Simulation summary

At the r2SCAN+U level, Ba3NiTa2O9 (space group P-3m1) shows a cell volume per atom of 14 Å3/atom. In the lab, it shows a volume of 13.53 Å³/atom (diffraction).
According to r²SCAN, N at an interstitial site in Y5Ge3 (space group No. 193) has an interstitial nitrogen binding energy of 3.69 eV, a V(host + one N atom) − V(host) of -4.0 Å³ and a change in the cell's net magnetic moment due to a single nitrogen interstitial of 0.00 μ_B.
According to r2SCAN+rVV10, CuMg2Sr2As3 (space group No. 194) has a K_0 of 58 GPa.
At the r2SCAN+U level, LiNi16IrO18 (space group P-31m) shows a maximum atomic magnetic moment μ_max of 1.66 μ_B, a magnetization of 0.00 T and an energy gain of the FM state over the most stable alternative spin configuration of -86 meV per magnetic atom.
At the r²SCAN level, a neutral O vacancy in Ba8AcZn3Ta6O27 (space group P-31m) shows a ΔM_tot per vacancy of 1.88 μ_B.
According to r²SCAN, PdCu2O4 (space group No. 12) has a cell volume per atom of 11 Å3/atom.
At the r²SCAN level, Ga3Re2WSi3 (space group No. 59) shows a formation energy per atom of -0.2 eV atom⁻¹.
According to HSE06, Ge15Si8 (space group Pm-3n) has a theoretical minimum direct energy gap of 2.20 eV and a theoretical energy gap including spin-orbit interaction of 2.18 eV.
At the HSE06 level, Sr11P6O2 (space group P-4m2) shows a theoretical minimum direct energy gap of 1.60 eV.
At the r²SCAN level, Pt6Mn13Sb13 (space group No. 146) (elements: metals) (remark: another defect is cheaper) shows a ΔE for the lowest-energy site swap of two unlike atoms of 1.16 eV.
According to r²SCAN, W6CsN9 (space group No. 189) has a net magnetic moment μ of 0.0 Bohr magnetons per atom.
According to r²SCAN, Ir2CoW (space group No. 63) has a K_0 of 317 GPa.
At the r²SCAN level, the (001) Sn5PbPd3 surface (space group No. 129) shows a surface energy per unit area of 0.6 J m⁻².
At the r2SCANh level, Be8Zn3TlTe12 (space group No. 1) shows a formation energy per atom of -0.4 eV atom⁻¹.
At the r²SCAN level, CsRbBa3Mo3Re2O20 (space group C2) shows a formation energy per atom of -2.5 eV atom⁻¹.
At the r²SCAN level, Cu3RhH (space group No. 74) shows a net magnetic moment μ of 0.0 Bohr magnetons per atom.